compound & space group & experiment & theory & V/N [Å³ per atom] \\
\hline
Sr$_3$VO$_5$ & No. 125 & - & r2SCAN+U & 14.2 \\
Y2Cu5Bi & R-3m & - & DFT-r2SCAN & 19.1 \\
MgSiF$_6$ & No. 148 & - & DFT-r2SCAN & 11.2 \\
La2CuFeO5 & P-6m2 & - & r2SCAN+U & 16.0 \\
Pd$_3$AgGe & No. 14 & - & DFT-r2SCAN & 15.5 \\
RuWO$_6$ & No. 12 & - & r2SCAN+rVV10 & 17.6 \\
Y$_2$Mg$_2$O$_5$ & No. 58 & - & DFT-r2SCAN & 13.1 \\
CaCuSF & No. 129 & - & DFT-r2SCAN & 15.0 \\
Mn5Fe2S8 & P2 & - & DFT-r2SCAN & 21.3 \\
YMo5 & Cmcm & - & DFT-r2SCAN & 18.4 \\
T′-phase La$_2$CuO$_4$ & - & La2CuO4 (Cmce): volume = 13.63 Å³/atom (diffraction) & DFT-HSE06 & 14.3 \\
LaFe4Si2 & P4/nmm & - & DFT-r2SCAN & 15.3 \\